First-principles data

[r2SCAN+D4] bismuth indium selenide (BiInSe₃) (R3m), atomically thin sheet, 1 monolayer (remark: doubtful): ionization energy = 5.96 eV
[DFT-LDA] yttrium scandium indium nitride (YSc₂InN₄) (I4̄m2), (100) facet, 6.9 Å thick layer: ionization energy = 3.80 eV
[r2SCAN+rVV10] ordered In₀.₅Ga₀.₅S₀.₅Se₀.₅ (R3m), atomically thin sheet, 3-layer-thick film (remark: doubtful): ionization energy = 5.83 eV
[GGA-PBEsol] ordered ZnS₀.₇₅Se₀.₂₅(112̄0) surface (P3m1), 7.7 Å thick layer: ionization energy = 6.07 eV
[r2SCAN meta-GGA] BeGeAs₂(112̄0) surface (R3m), 7.6 Å thick layer: ionization energy = 5.17 eV
[GGA-PBE] Te₂As₂S(010) surface (C2/m), 7.7 Å thick layer: ionization energy = 5.11 eV
[GGA-PBE] ordered In₀.₁₂₅Ga₀.₈₇₅Se₀.₆₂₅S₀.₃₇₅, atomically thin sheet: ionization energy = 5.94 eV
[revPBE+D3(BJ)] HInO₂(100) surface (Pmn2₁), 9.8 Å thick layer: ionization energy = 6.37 eV
[DFT-LDA] InS (indium(II) sulfide) (P6̄m2), atomically thin sheet, 1 monolayer: ionization energy = 6.62 eV
[GGA-PBEsol] ordered Ga₀.₅Al₀.₅N(112̄0) surface (P3m1), 7.9 Å thick layer: ionization energy = 5.74 eV
[PBEsol+D3(BJ)] wurtzite InSb (P63mc), (10-10) surface, 8.1 Å film: ionization energy = 4.59 eV; vs lab value: InSb (F-43m): ionisation energy = 4.77 eV (photothreshold)
[GGA-PBE] CdZn4Se5 (I-4m2), (100) surface, 4.1 Å film: ionization energy = 5.69 eV
[DFT-LDA] In₂GaPAs₂(112̄0) surface (P3m1), 6.2 Å thick layer: ionization energy = 5.15 eV
[GGA-PBE] barium silver tin sulfide (BaAg₂SnS₄) (I222), (001) facet, 12.5 Å thick layer: ionization energy = 4.98 eV
[GGA-PBEsol] SnS2 (Fd-3m), (001) surface, 10.4 Å film: ionization energy = 5.98 eV; vs lab value: SnS2 (2H polytype, hexagonal layered, P-3m1): ionisation energy = 6.44 eV (single crystal, (001) face, 300 K, XPS valence band and secondary electron cut-off)
[HSE06+D4] ordered Hg₀.₈Zn₀.₂S(112̄0) surface (R3m), 6.2 Å thick layer: ionization energy = 6.28 eV
[PBEsol+D3(BJ)] InSe (R3m), sheet, 1 layer: ionization energy = 6.03 eV
[HSE06@PBE] Y₂O₃ (yttrium sesquioxide) (R3̄c), (0001) facet, 7.5 Å thick layer: ionization energy = 5.41 eV
[DFT-LDA] gallium aluminum antimonide (Ga₂AlSb₃) (P3m1), (112̄0) facet, 6.6 Å thick layer: ionization energy = 4.80 eV
[WC] tin germanide (SnGe₅) (Imm2), (010) facet, 18.5 Å thick hydrogen-passivated film: ionization energy = 4.08 eV
[DFT-LDA] ZrO₂ (zirconium(IV) oxide) (P4₂/nmc), (100) facet, 7.2 Å thick layer: ionization energy = 6.18 eV
[PBE+D3(BJ)] argutite (germanium(IV) oxide), (001) facet, 8.7 Å thick layer: ionization energy = 7.01 eV
[GGA-PBEsol] strontium copper oxide (SrCu₂O₃) (Cmmm), (100) facet, 7.8 Å thick layer: ionization energy = 4.30 eV
[GGA-PBE] magnesium cadmium oxide (Mg₅CdO₆) (C2/m), (100) facet, 9.2 Å thick layer: ionization energy = 4.43 eV